Q: What does GGA-PBEsol give for Co₃Ir₄PtSr₈ in R3m, no. 160?
A: The volume is 30.4 Å³ per atom.

Q: What does PET-MAD-S 1.6 (machine-learned potential) give for NV₂Zn in P6₃/mmc, no. 194?
A: The volume is 11.5 Å³ per atom.

Task: estimate the r²SCAN result for Ag₂HgI₂S in Cmc2₁, no. 36.
Answer: volume 31.7 Å³ per atom
When Ag2HgI2S (Cmc21) is measured, the volume is 30.60 Å³/atom (diffraction).

Task: estimate the r²SCAN result for AgSr₂ in C2/m, no. 12.
Answer: volume 39.9 Å³ per atom